orthorhombic TiFe11O16 in Pnnm
functional: r2SCAN+U
magnetic moment at the Ti site: -0.08 Bohr magnetons

cubic PtPd7 in Fm-3m
functional: DFT-r2SCAN
magnetic moment at the Pt site: 0.43 Bohr magnetons

monoclinic CrHBr4 in C2/c
functional: r2SCAN+U+rVV10
magnetic moment at the Cr site: 2.90 Bohr magnetons

cubic Pu3BaK4O12 in Im-3m
functional: DFT-r2SCAN
magnetic moment at the Pu site: 1.90 Bohr magnetons

CsKVCl6 in Cm
functional: r2SCAN+U+rVV10
magnetic moment at the V site: 0.98 Bohr magnetons

BaCePb in P4/nmm
functional: DFT-r2SCAN
magnetic moment at the Ba site: 0.06 Bohr magnetons
magnetic moment at the Ce site: 1.46 Bohr magnetons
magnetic moment at the Pb site: -0.06 Bohr magnetons

monoclinic NpNaP2O7 in C2
functional: DFT-r2SCAN
magnetic moment at the Np site: 3.44 Bohr magnetons

monoclinic VPaTlO5 in C2/c
functional: DFT-r2SCAN
magnetic moment at the Pa site: 0.08 Bohr magnetons
magnetic moment at the V site: 0.67 Bohr magnetons

orthorhombic BiEuSr2Na3P2 in Amm2
functional: r2SCAN+rVV10
magnetic moment at the Eu site: 6.92 Bohr magnetons
magnetic moment at the P site: -0.04 Bohr magnetons

trigonal FeMn2Sr3O9 in P-3m1
functional: r2SCAN+U
magnetic moment at the Mn site: 2.66 Bohr magnetons
magnetic moment at the Fe site: 3.86 Bohr magnetons

TlIn2NpI6 in R3
functional: r2SCAN+rVV10
magnetic moment at the Np site: 3.85 Bohr magnetons

rhombohedral GaIn2CeI6 in R3
functional: r2SCAN+U
magnetic moment at the Ce site: 1.03 Bohr magnetons

monoclinic MnNaF4 in P21/c
functional: r2SCAN+U
magnetic moment at the Mn site: 3.28 Bohr magnetons
expt.: ordered moment 3.5 μB (for Mn, 4 K, neutron powder diffraction)

Li2SrPaCl8 in Cmmm
functional: r2SCAN+rVV10
magnetic moment at the Pa site: 0.92 Bohr magnetons

cubic neptunium monoarsenide (NpAs) in Fm-3m
functional: DFT-r2SCAN
magnetic moment at the Np site: 3.64 Bohr magnetons
magnetic moment at the As site: -0.12 Bohr magnetons
expt.: ordered moment 2.5 μB (NaCl type, single crystal, for Np, field-induced ferromagnetic state at 50 kOe, neutron diffraction)

AcInPuO6 in P-31c
functional: DFT-r2SCAN
magnetic moment at the Pu site: 2.09 Bohr magnetons
magnetic moment at the O site: -0.07 Bohr magnetons

orthorhombic MnLaBaS4 in Cmcm
functional: DFT-r2SCAN
magnetic moment at the Mn site: 3.62 Bohr magnetons

hexagonal AuNi4La in P-6m2
functional: DFT-r2SCAN
magnetic moment at the La site: -0.07 Bohr magnetons

tetragonal Ni4Fe in I4/m
functional: DFT-r2SCAN
magnetic moment at the Fe site: 3.09 Bohr magnetons
magnetic moment at the Ni site: 0.77 Bohr magnetons

orthorhombic PdCuCs2O4 in Amm2
functional: r2SCAN+U
magnetic moment at the Pd site: 0.36 Bohr magnetons

Ni2Pd5Au2 in P-1
functional: DFT-r2SCAN
magnetic moment at the Ni site: 1.14 Bohr magnetons

rhombohedral Ni15Fe2Y2 in R-3m
functional: DFT-r2SCAN
magnetic moment at the Y site: -0.11 Bohr magnetons
magnetic moment at the Fe site: 2.99 Bohr magnetons

monoclinic EuSO5H in P21/c
functional: DFT-r2SCAN
magnetic moment at the Eu site: 5.98 Bohr magnetons

monoclinic Pd8Fe2Si in C2/m
functional: DFT-r2SCAN
magnetic moment at the Fe site: 3.48 Bohr magnetons